According to GGA-PBEsol, BPS3O (#1) has a bulk modulus of 44 GPa.
At the PBE0@PBE level, a neutral Ge-on-S antisite defect (Ge_S) in GeSSe (#5) (supercell of 36 atoms) shows a theoretical widest gap near the Fermi level of 2.603 eV and a theoretical gap between filled and empty levels of 2.603 eV.
According to PBE+D3(BJ), a neutral In-site vacancy (V_In) in hexagonal InGaO3 (#194) (30-atom simulation cell, with respect to the elemental phases) (remark: doubtful: it includes the strain energy of another functional's geometry) has a formation energy of 9.34 eV.
At the GGA-PBEsol level, a S atom occupying a Br lattice site (S_Br) in Ti2PBr (#187) (11.1% S substitution) (remark: doubtful: the average over energy may be far from the value at the Fermi level itself, and can even change the other way) shows a density of states within about 0.4 eV of the Fermi level of 0.412 states/eV per atom.
At the GGA-PBE level, a slab model of the (010) surface of PtGe (platinum monogermanide) (approximately 7 Å thick, with Co on the outermost Pt sites) shows a net magnetic moment of 0.08 μB/atom.
At the GGA-PBEsol level, the (11-20) surface of hcp Re (P63/mmc) (6.9 Å film) shows a work function of 4.18 eV. In experiments on it, the work function is 5.08 eV (single crystal, (11-20) face, clean surface, field emission).
According to PBE0@PBE, epsilon-gallium selenide has a theoretical band gap of 2.20 eV. Measurements on it find a band gap of 2.03 eV (300 K, quoted from Bube 1960).
According to SevenNet-0 (machine-learned potential), the (010) ordered Ge0.5Si0.5O2 surface (#65) (d_slab = 9.3 Å) has a surface energy of 1.02 J/m2.
At the r2SCAN meta-GGA level, the (10-11) Sn4As3 surface (#166) (d_slab = 10.7 Å) shows a work function of 4.51 eV.
According to PBE+D3(BJ), a sheet of AuCuO4F2 (C2) (2 layers) has a theoretical band gap of 1.01 eV.
At the PBEsol+U level, the (001) tetragonal rutile vanadium dioxide surface (d_slab = 7.0 Å) shows a net magnetic moment of 0.33 μB/atom.
According to HSE06@PBE, InGaAlAs3 (Cm) has a theoretical band gap of 1.27 eV.
At the GGA-PBE level, a neutral Mo-on-Ti antisite defect (Mo_Ti) (site 2 of 2) in Ti3MoSi8 (#44) (supercell of 36 atoms) shows a mean outward shift of the defect site's first shell of neighbours of -0.013 Å and a largest shift of a host atom of 0.195 Å.
At the rev-vdW-DF2 level, HfSn2S5Se (#8) shows a hole mass (harmonic mean over directions) of 0.451 m_e.
At the GGA-PBE level, a neutral native O interstitial (O_i) in AgCuAl2O4 (#187) (supercell of 32 atoms) shows a largest shift of a host atom of 0.189 Å.
At the r2SCAN meta-GGA level, a C atom occupying a N lattice site (C_N) (next to 3 V) in Al3V3N8 (#174) (6.25% C substitution) (remark: doubtful: the average over energy may be far from the value at the Fermi level itself, and can even change the other way) shows a density of states within about 0.4 eV of the Fermi level of 0.123 states/eV per atom.